At the r2SCAN meta-GGA level, GeSn9 [R3m, rhombohedral] (ε_biax = +3% in the (0001) plane) shows a DOS within ~0.2 eV of E_F of 0.077 states/eV per atom, an E(ε) − E(0) of 17.79 meV/atom and an average of the two in-plane principal stresses (tension taken as positive) of 2.602 GPa.
According to vdW-DF-cx, ZnHfPtPd [F-43m, cubic] (using the MgHfPtPd cell parameters) has a DOS within ~0.2 eV of E_F of 0.526 states/eV per atom and a mean magnitude of the group velocity on the Fermi surface of 5.817 10⁵ m/s.
According to AK13, K2Cs2SSe [P4mm, tetragonal] (remark: doubtful) has a hole conductivity effective mass (directional harmonic mean) of 5.542 m₀.
At the PET-MAD-S 1.6 (machine-learned potential) level, Ba2CaScSb2 [P-4m2, tetragonal] shows an E_f of -0.97 eV atom⁻¹.
According to HSE06 hybrid DFT, zincblende gallium(III) arsenide has a calculated minimum direct band gap of 1.427 eV. Experiment gives it a band gap of 1.4 eV (300 K).
At the GGA-PBEsol level, Rh5Al3 [Cmmm, orthorhombic] shows a bulk elastic modulus of 223 GPa.
At the r2SCAN+rVV10 level, Sc2MnRu2Sn [P-3m1, trigonal] shows an E_f of -0.51 eV atom⁻¹.
At the DFT-LDA level, quartz-type germania shows an atomic volume of 12.9 Å³ per atom. In experiments on it, the volume is 13.53 Å³/atom (diffraction).
At the r2SCAN meta-GGA level, MgZn4Te5 [I-4, tetragonal] shows an average ε_∞ of 7.151 and a n_∞ (orientational average) of 2.674.
At the DFT-LDA level, SrPdSb [P-6m2] shows a DOS within ~0.2 eV of E_F of 0.504 states/eV per atom, a mean magnitude of the group velocity on the Fermi surface of 5.885 10⁵ m/s, an isotropic shear modulus μ (Hill approximation) of 24.78 GPa, an E_Hill of 65.61 GPa, an elastic constant C11 of 135.0 GPa and an elastic constant C12 of 84.82 GPa.
At the r2SCAN meta-GGA level, Ga5PAsSb3 [R3m, rhombohedral] (ε_biax = +0.8% in the (10-10) plane) (remark: without LO-TO splitting) shows a highest Γ-point phonon frequency of 339 cm^-1.
According to MS-B86bl, Ta3Au [Cmmm, orthorhombic] has an atomic volume of 17.4 Å³ per atom. Experiment gives Ta3Au (Pm-3n) a volume of 17.78 Å³/atom (diffraction).
According to HSE06 hybrid DFT, Al4Sb3As [P2_1, monoclinic] (remark: doubtful: it includes the strain energy of another functional's geometry) has a mixing enthalpy with respect to Pa-3 AlAs and Pa-3 AlSb of 19.05 meV/atom.
At the r2SCAN meta-GGA level, PtNiGeSi [Pmm2, orthorhombic] (at p = 7.5 GPa) shows a unit-cell parameter a of 3.307 Å, a unit-cell edge length b of 3.333 Å, a c-axis lattice parameter of 4.827 Å, a mass per unit volume of 11.06 g cm⁻³, a mean nearest-neighbor separation of 2.331 Å and a shortest Pt–neighbor distance in the first coordination shell of 2.346 Å.
At the rVV10 level, ZrTaSnTe6 [P3m1, trigonal] shows an atomic volume of 31.1 Å³ per atom.
At the PET-OMat-S (machine-learned potential) level, HfZr2Au [P4/mmm, tetragonal] shows an atomic volume of 21.4 Å³ per atom.